When a (0001)-oriented surface of Y2Rh3Ge (space group R-3m) is calculated with r2SCAN meta-GGA, the E_surf is 1.74 J/m2. When LaGa2 (space group P6/mmm) is calculated with r2SCAN+rVV10, the atomic volume is 23.6 Å³ per atom. Measurements on it find a volume of 23.71 Å³/atom (diffraction). We ran r2SCAN meta-GGA on SrGa2Al2 (space group I4/mmm) and found that its theoretical density is 4.46 g/cc, its ΔE vs. competing phases is -33 meV per atom, its E_coh is 3.37 eV per atom and its total density of states (TDOS) at E_F is 0.27 per eV per atom. We ran r2SCAN+rVV10 on InSbS (space group C2/m) and found that its theoretical density is 5.05 g/cc, its ΔE vs. competing phases is 57 meV per atom and its E_coh is 3.27 eV per atom. When Cs2TeSe4 (space group C2/m) is calculated with HSE06 hybrid DFT, the computed energy band gap is 1.66 eV. We ran HSE06 with spin-orbit coupling where it matters, at 300 K on SrSiN2 (space group P21/c) and found that its conduction-band DOS effective mass from HSE06 is 0.43 mₑ. When Y8Si11 (space group Imm2) is calculated with DFT (PBEsol), the atomic volume is 19.8 Å³ per atom. When lanthanum lutetium oxide (LaLuO3) (space group Pnma) is calculated with HSE06 hybrid DFT, the computed E_g^dir is 6.37 eV. Experimentally, it has an optical gap of 5.6 eV (at an unstated temperature, on a single crystal).